Simulation summary

WC run on CaLiSb (P4/nmm), +1% biaxial strain in the (001) plane finished: cell volume per atom = 24.8 Å³ per atom
PET-OMat-S (machine-learned potential) run on NiCo₂RuSi₈ (Cmmm), +2% biaxial strain in the (001) plane finished: cell volume per atom = 13.8 Å³ per atom
DFT-PBE run on Ag2PdGe (P3m1), at 5 GPa finished: cell volume per atom = 16.5 Å³ per atom
PBE+D3(BJ) run on MoSeTe (P3m1), at 2 GPa finished: cell volume per atom = 21.0 Å³ per atom
DFT-PBEsol run on Ga₂BP₃ (Imm2) finished: cell volume per atom = 16.9 Å³ per atom
EAM (force field) run on Al₃Ag (C2/m), -1.6% biaxial strain in the (001) plane finished: cell volume per atom = 16.5 Å³ per atom
MACE-MPA-0 (machine-learned potential) run on Mg2TiZrO6 (R3) finished: cell volume per atom = 11.3 Å³ per atom
PET-MAD-S 1.6 (machine-learned potential) run on hexagonal WN (P-6m2), -1.5% biaxial strain in the (0001) plane finished: cell volume per atom = 9.9 Å³ per atom; vs experiment: unstrained WN (P-6m2): volume 10.23 Å³/atom (diffraction)
MACE-MPA-0 (machine-learned potential) run on SnSSe (I2₁2₁2₁) finished: cell volume per atom = 31.0 Å³ per atom
PET-OMat-S+D3(BJ) (machine-learned potential) run on Ga₄Tl₄SSe₇ (Pm), +2% biaxial strain in the (001) plane finished: cell volume per atom = 27.7 Å³ per atom
DFT-PBEsol run on SnHfO₄ (P2₁/m) finished: cell volume per atom = 11.6 Å³ per atom
PET-OMat-S (machine-learned potential) run on PtCoRuSi₆ (P3m1) finished: cell volume per atom = 14.8 Å³ per atom
DFT-PBE run on AlNi₄Y (P-6m2) finished: cell volume per atom = 14.3 Å³ per atom
PBE+U run on MnSrNaO₃ (Cmce) finished: cell volume per atom = 15.7 Å³ per atom
DFT-PBEsol run on ordered Sn₀.₇₅Ge₀.₂₅O₂ (C2/m), +3% biaxial strain in the (001) plane finished: cell volume per atom = 11.7 Å³ per atom
PET-OMAD-S+D3(BJ) (machine-learned potential) run on orthorhombic TaLaO₄, +2.4% biaxial strain in the (001) plane finished: cell volume per atom = 14.2 Å³ per atom; vs experiment: unstrained TaLaO4 (Cmc21): volume 13.72 Å³/atom (diffraction)
DFT-PBEsol run on ordered Cd₀.₅Hg₀.₅S (P3m1) finished: cell volume per atom = 25.1 Å³ per atom
PET-OMat-S (machine-learned potential) run on YLaO₃ (P-3m1), +1.5% biaxial strain in the (0001) plane finished: cell volume per atom = 15.4 Å³ per atom
GFN1-xTB (tight binding) run on Ge2Si5C5 (P3m1) (remark: doubtful: it relaxed to a cell whose proportions differ from the given one's by over 8%) finished: cell volume per atom = 13.8 Å³ per atom
PET-OMat-S (machine-learned potential) run on Al₆PAs₅ (Pm), -1.5% biaxial strain in the (001) plane finished: cell volume per atom = 22.6 Å³ per atom
DFT-PBE run on AlLuSc₂O₆ (R3) finished: cell volume per atom = 11.6 Å³ per atom
DFT-PBEsol run on hcp Zn, +2% uniaxial strain along [0001] finished: cell volume per atom = 14.4 Å³ per atom; vs experiment: unstrained Zn (P63/mmc): volume 15.21 Å³/atom (diffraction)
DFT-PBEsol run on Sc3In2N5 (R-3m), -0.8% biaxial strain in the (0001) plane finished: cell volume per atom = 11.6 Å³ per atom
PET-OMAD-S (machine-learned potential) run on Mo₂Ti₂ZrHfN₆ (Pm), +2% biaxial strain in the (001) plane finished: cell volume per atom = 10.5 Å³ per atom